| Formula | Space group | Case | measured | Functional | Remark | Result |
|---|---|---|---|---|---|---|
| TaNbC2 | R-3m | neutral O interstitial, 28-atom cell | - | GGA-PBE | - | largest displacement magnitude among host-lattice atoms 0.330 Å |
| ordered Hf0.5Ti0.5VO4 | Immm, #71 | - | - | GGA-PBE | - | mean bond length at the Hf site for 6-fold coordination 2.070 Å |
| MnCoSi (010) surface | Pnma, #62 | film thickness 3.5 Å | - | r²SCAN | - | electronic DOS in a window of about ±0.2 eV centered on the Fermi energy 0.559 states/eV per atom; spin polarisation of the electronic states near the Fermi level -21.53 %; maximum local spin moment 3.414 μ_B |
| LaCo2B2 (100) surface | I4/mmm, #139 | film thickness 7.1 Å | - | GGA-PBEsol | - | average distance from each atom to its closest neighbor 2.111 Å; slab thickness d between the centres of the outermost atoms 5.483 Å; shortest interatomic distance d_min 1.904 Å |
| ordered KTa0.5Nb0.5O3 | Fm-3m, #225 | neutral K-site vacancy (V_K), periodic cell with 40 atoms | - | GGA-PBE | doubtful | total magnetization of the cell 0.165 μ_B; maximum local spin moment 0.008 μ_B |
| Cr2O3 | R-3c | neutral O interstitial, 40-atom cell | - | rSCAN | - | total magnetization of the cell 0.000 μ_B; maximum local spin moment 2.748 μ_B |
| PbSn2C3 | P3m1 | Al substituting for Sn (site 2 of 2), 1 in 8 | - | r²SCAN | doubtful: it includes the strain energy of another functional's geometry | substitution energy -0.78 eV |
| α-quartz GeO2 | P3121 | (0001) surface, 9.6 Å film | - | GGA-PBE | - | average distance from each atom to its closest neighbor 1.770 Å; slab thickness d between the centres of the outermost atoms 7.191 Å; shortest interatomic distance d_min 1.763 Å |
| ordered PbS0.5Se0.5 (11-20) surface | R-3m, #166 | film thickness 8.6 Å | - | GGA-PBE | - | surface energy 0.23 J/m² |
| Cu3Ti-type Cu3Sn (100) surface | - | film thickness 8.5 Å | - | GGA-PBEsol | - | surface energy 1.08 J/m² |
| ordered Sn0.25Ge0.75 (11-20) surface | R3m, #160 | H-passivated thin film, t = 10.6 Å | - | RPBE | - | E_vac − E_VBM 4.38 eV |
| Zr2NiPtGe2 | P-4m2, #115 | - | - | PET-OMat-S (machine-learned potential) | - | volume 18.5 Å³ per atom |
| ordered Sc0.5Al0.5N | P4/mmm, #123 | neutral N-site vacancy (V_N) (next to 4 Al and 2 Sc), vs. pure elements, 64 atoms/cell | - | PET-OMat-S (machine-learned potential) | - | defect formation enthalpy ΔH_f 3.17 eV |
| rock-salt ScN | Fm-3m | (110) surface, 11.1 Å film | - | vdW-DF2 | - | electron work function 3.23 eV |
| In2CS | P3m1 | - | - | GGA-PBEsol | - | cell parameter a 3.783 Å; unit-cell edge length c 6.607 Å; volumetric mass density 5.550 g cm⁻³; average distance from each atom to its closest neighbor 2.266 Å; shortest interatomic distance d_min 2.148 Å |
| Bi4S3Te3 | Cm | - | Bi2Te1.5S1.5 (alloy, R-3m): band gap = 0.2 eV (ARPES at 10-80 K) | r2SCAN+D3(BJ) | - | theoretical max. energy gap near E_F 0.388 eV; theoretical electronic gap between occupied and empty levels 0.388 eV |
| Sr3Sn2O7 | Cmcm | Sb substituting for Sn, 1 in 4 | - | MACE-MPA-0 (machine-learned potential) | - | substitution energy 0.66 eV |
| TiNiSi | P-62m, #189 | - | TiNiSi (Pnma): volume = 13.19 Å³/atom (diffraction) | r²SCAN | - | volume 13.0 Å³ per atom |
| ordered W0.25Mo0.75N | P-6m2, #187 | neutral N-site vacancy (V_N) (next to 6 Mo), vs. pure elements, 32 atoms/cell | - | PET-OMAD-S (machine-learned potential) | - | defect formation enthalpy ΔH_f 1.69 eV |
| MgZn2Se3 (010) surface | Imm2, #44 | film thickness 12.2 Å | - | HSE06@PBE | - | CBM depth below vacuum 3.75 eV |
| TeSe5 | P1, #1 | neutral Te on the Se site (Te_Se) (site 2 of 6), 36-atom supercell, Te-rich conditions | - | MACE-MPA-0+D3(BJ) (machine-learned potential) | doubtful: it relaxed to a cell whose proportions differ from the given one's by over 8% | defect formation enthalpy ΔH_f 0.13 eV |
| CsCNS | Pnma | (100) surface, 8.2 Å film | - | r²SCAN | - | E_vac − E_VBM 5.68 eV |
| zhangpeishanite (BaFCl) | - | neutral Ba self-interstitial (Ba_i), periodic cell with 24 atoms | - | GGA-PBE | doubtful: the result may have an error that comes from the set-up or the analysis | largest displacement magnitude among host-lattice atoms 2.444 Å |
| LiBiO3 (11-20) surface | R-3c, #167 | film thickness 5.5 Å | - | GGA-PBE | - | CBM depth below vacuum 6.55 eV |